PBE+D3(BJ) run on HfSSe (P3m1) finished: formation energy per atom = -1.5 eV per atom
PBEsol run on PtTa4C4Sn (P3m1), pressurized to 4.5 GPa finished: average volume per atom = 15 Å^3/atom
PBEsol run on Sc2AlN3 (C2/m) finished: hole conductivity effective mass (directional harmonic mean) = 0.303 m0
LDA run on YSc2Al2N5 (R3m) (remark: doubtful: it includes the strain energy of another functional's geometry) finished: formation energy per atom = -2.1 eV per atom
CHGNet 0.3.0 (machine-learned potential) run on LaNi4Cu (P-6m2), +1% [0001] uniaxial strain finished: strain energy = 0.554 meV per atom, uniaxial tensile stress (negative in compression) = 1.151 GPa
GW (G₀W₀@PBE) run on w-BN (P63mc), +2% uniaxial strain along [1-100], other dimensions held finished: computed E_g (direct) = 10.04 eV [measured: BN (hexagonal (h-BN), P63/mmc): smallest direct gap 6.4 eV (film, 300 K, photocurrent spectroscopy)]
PBE+D3(BJ) run on WVS2Se2 (P3m1), (0001)-plane biaxial strain: +3% finished: perpendicular strain ε_⊥ along the (0001) normal = -1.094 %
PET-OMAD-S (machine-learned potential) run on SnSi3C2Ge2 (P3m1) finished: min. optical phonon freq. at Γ (imag. as negative) = 64.56 1/cm
PBE run on Hf2ZrSnSe8 (I-42m) finished: formation energy per atom = -0.9 eV per atom
PBEsol run on In5AlSb4As2 (Cm) finished: average nearest-neighbor distance at the 4-coordinate Sb site = 2.783 Å
r2SCAN+rVV10 run on Si6C5Ge (P3m1) (remark: doubtful: it includes the strain energy of another functional's geometry) finished: formation energy per atom = -0.1 eV per atom
HSE06 run on Bi3AsSe3Te3, freestanding sheet finished: computed bandgap energy = 1.1 eV
PBE0@PBE run on InGaP2 (P3m1) finished: computed E_g (direct) = 2.076 eV [measured: InGaP2 (alloy, F-43m): band gap 1.9 eV (295 K)]
r2SCAN run on Zn2SiGeP4 (Pc) finished: mass density = 3.803 g/cm³, mean distance to the closest neighbouring atom = 2.284 Å, a-axis lattice constant = 6.250 Å, b-axis lattice constant = 6.517 Å, c-axis length = 9.851 Å, β (conventional cell) = 129.3 degrees
MACE-MPA-0 (machine-learned potential) run on In3AlGa2N6 (P31m), +1.5% [0001] uniaxial strain finished: strain energy = 2.505 meV per atom, uniaxial tensile stress (negative in compression) = 3.961 GPa
PBEsol run on FeI2, freestanding sheet, biaxial strain ε_∥ = +0.5% (remark: not the ground state) finished: E_vac − E_F = 4.9 eV
vdW-DF run on NiCu3 (Cmme) finished: average volume per atom = 12 Å^3/atom
PBEsol run on AlTaP2Cl2 (P2/m) (remark: doubtful) finished: electronic density of states near the Fermi level (within about 0.2 eV) = 0.485 states/eV per atom
PBEsol run on Ta2NbN3 (P-62m) finished: formation energy per atom = -1.4 eV per atom
PET-OMat-S (machine-learned potential) run on Cu2CaGeTe4 (I-42m), pressurized to 4 GPa finished: average volume per atom = 25 Å^3/atom
PBEsol run on hexagonal FeGe (P6/mmm), ferromagnetic finished: electronic density of states near the Fermi level (within about 0.4 eV) = 0.813 states/eV per atom, degree of spin polarisation around E_F = -50.92 %, maximum site-projected spin moment = 1.400 μ_B [measured: FeGe (hexagonal, P6/mmm): ordered moment 1.7 μB (for Fe, neutron diffraction)]
PBE run on Y2VAs2O2 (P-6m2), pressurized to 2.5 GPa finished: electronic density of states near the Fermi level (within about 0.2 eV) = 0.430 states/eV per atom, degree of spin polarisation around E_F = 64.41 %, maximum site-projected spin moment = 1.099 μ_B
PBE+U run on SrGd2Pd6P6 (Immm) finished: magnetic moment per atom = 0.0 μ_B/atom
PET-MAD-S 1.6 (machine-learned potential) run on Ru7Rh3 (P3m1), (10-10)-plane biaxial strain: +2% finished: average volume per atom = 14 Å^3/atom
PET-OMat-S (machine-learned potential) run on ZrTi2Si2Ge (Cmmm) (remark: without LO-TO splitting) finished: maximum zone-center phonon frequency (no LO-TO splitting) = 355 1/cm
PBE+U run on CsIn2FeF10 (Pmma) finished: maximum site-projected spin moment = 4.430 μ_B
PBEsol run on InGa5Sc2N8 (P-42m), -2% [001] uniaxial strain finished: computed E_g (direct) = 2.057 eV
PW91 run on alpha-cristobalite GeO2 finished: formation energy per atom = -1.6 eV per atom [measured: GeO2 (P3121): formation enthalpy -550 kJ/mol (298 K, thermochemical tables)]
PBEsol run on PtFeNi6 (Fm-3m) finished: formation energy per atom = -0.1 eV per atom
PBE run on MnFe (Pm-3m) finished: C12 = 194.5 GPa, C44 = 156.6 GPa, maximum site-projected spin moment = 1.642 μ_B, polycrystalline Poisson's ratio ν (Hill average) = 0.313, longitudinal acoustic velocity (polycrystalline average) = 6.538 km s⁻¹, aggregate shear-wave velocity V_S = 3.413 km s⁻¹
PBE+U run on Sr2CoVO6 (Cm) finished: maximum site-projected spin moment = 3.030 μ_B
PBE run on AlTaO4 (Cmmm), sheared by +5.4% between the [100] and [001] axes finished: mean distance to the closest neighbouring atom = 1.932 Å, shortest Ta nearest-neighbour distance = 1.985 Å, longest Ta–X distance (X = first-shell neighbor) = 2.001 Å